First-principles data

We ran r²SCAN on K₂O₂ (space group Cmce, #64) and found that its formation energy is -1.18 eV/atom. Measurements on K2O2 (Cmce) find a formation enthalpy of -494.1 kJ/mol (298.15 K).
We ran vdW-DF3-opt2 on alpha-Cs₃Sb₂Cl₉ (space group P321, #150) and found that its volume is 31.9 Å³/atom. Measurements on it find a volume of 33.68 Å³/atom (diffraction).
When rock-salt LiBr (space group Fm-3m) is calculated with PBEsol, the lattice constant a is 5.410 Å. Measurements on LiBr (Fm-3m) find a = 5.5 Å (rock-salt, powder X-ray diffraction).
When Li₃Al₂ (space group R3̄m, #166) is calculated with PET-OMat (a learned potential that was trained on PBE), at its own relaxed structure and not DFT's, the volume is 16.1 Å³/atom.
We ran r²SCAN on A-type Pr₂O₃ (space group P3̄m1, #164) and found that its volume is 16.0 Å³/atom. In the lab, Pr2O3 (P321) shows a volume of 15.40 Å³/atom (diffraction).
We ran PBEsol on EuPd2Si2 (space group I4/mmm) (remark: in its own antiferromagnetic order) and found that its net magnetic moment is 0.00 μB/atom.
When CsCl-type HfRh is calculated with MS2, the formation energy is -0.81 eV/atom. As measured, it has a formation enthalpy of -191.6 kJ/mol (experimental value quoted from Topor and Kleppa).
We ran r²SCAN on orthorhombic I (space group Cmce) and found that its electronic permittivity is 9.02.